Computed values

## w-BN in P63mc, at 8 GPa
GFN1-xTB (tight binding) results
V/N: 6 Å3/atom
experiment: BN (F-43m) at ambient pressure: volume = 5.91 Å³/atom (diffraction)

## InPd2Au in P-3m1, #164
DFT-PBEsol results
remark: doubtful
average DOS within approximately ±0.2 eV of the Fermi level: 0.431 states/eV per atom
average band velocity magnitude at EF: 6.520 10⁵ m/s

## C15 BiAu2
r2SCAN+D3(BJ) results
V/N: 21 Å3/atom
experiment: volume = 20.87 Å³/atom (diffraction)

## hcp Cd in P63/mmc
PBE+D3 results
(ρλ)_ab: 12.80 10⁻¹⁶ Ω m²
out-of-plane (c-axis) ρλ product: 11.29 10⁻¹⁶ Ω m²

## ordered Sc0.5Al0.5N in P3m1, #156
DFT (LDA) results
ΔEf: -1.8 eV/atom

## berndtite (SnS2) in P-3m1, #164, -0.8% biaxial strain in the (0001) plane
HSE06@PBE results
calculated bandgap: 2.1 eV
experiment: SnS2 (P-3m1): band gap = 2.1 eV (n-type)

## Pb2SnLa in P4/mmm, #123
DFT-PBE results
polycrystalline longitudinal sound velocity: 2.903 km/s
S-wave velocity of the polycrystalline material: 1.525 km/s
Debye characteristic temperature from elastic data: 163.8 K

## ordered Cd0.5Hg0.5Te in R3m, #160
DFT-PBEsol results
V/N: 34 Å3/atom

## Ir2Sr in Fd-3m, #227
optB86b-vdW results
calculated bandgap: 0.0 eV
experiment: band gap = 0 eV (a metal, no gap)

## SnPb2S3 in I4/mmm, #139, on the lattice of Pb2SnSe3
DFT-r2SCAN results
mean distance to the closest neighbouring atom: 2.999 Å
⟨d⟩ from the S site to its 6 NNs: 3.065 Å

## PdTe2 in P-3m1, #164, at 0.5 GPa
DFT-PBEsol results
Debye characteristic temperature from elastic data: 226.1 K
experiment: PdTe2 (trigonal CdI2 type, P-3m1) at ambient pressure: Debye temperature = 202 K (single crystal, calorimetric, thermal relaxation calorimetry)

## ScLaO3 in P-6m2, #187
PET-OMAD-S (machine-learned potential) results
V/N: 19 Å3/atom
experiment: ScLaO3 (Pnma): volume = 13.31 Å³/atom (diffraction)

## wurtzite InN in P63mc, -0.8% biaxial strain in the (0001) plane
DFT-PBE results
V/N: 16 Å3/atom
experiment: unstrained InN (P63mc): volume = 15.39 Å³/atom (diffraction)

## rock-salt CaS in Fm-3m, #225, +0.8% biaxial strain in the (001) plane
PBE+D3(BJ) results
V/N: 23 Å3/atom
experiment: unstrained CaS (Fm-3m): volume = 23.03 Å³/atom (diffraction)

## c-BAs, +1.6% uniaxial strain along [001]
DFT (LDA) results
ΔE vs. the undeformed cell: 2.690 meV/atom
axial stress under uniaxial loading (tensile positive): 4.095 GPa

## Nb, at 8 GPa
PET-OMAD-S (machine-learned potential) results
GH: 26.64 GPa
VRH-averaged elastic modulus E: 76.08 GPa
second-order elastic constant C11: 232.9 GPa
second-order elastic constant C12: 147.6 GPa
second-order elastic constant C44: 19.26 GPa
Voigt-Reuss-Hill Poisson ratio ν_VRH: 0.428
experiment: Nb (Im-3m): Poisson's ratio = 0.397 (293 K, isotropic aggregate); Nb (Im-3m) at ambient pressure: Young's modulus = 103 GPa, C11 = 247 GPa (single crystal, 300 K), C12 = 134 GPa (single crystal, 298 K, adiabatic); Nb (bcc, Im-3m) at ambient pressure: shear modulus = 37.5 GPa (polycrystal, 298 K), C44 = 28.7 GPa (single crystal, adiabatic)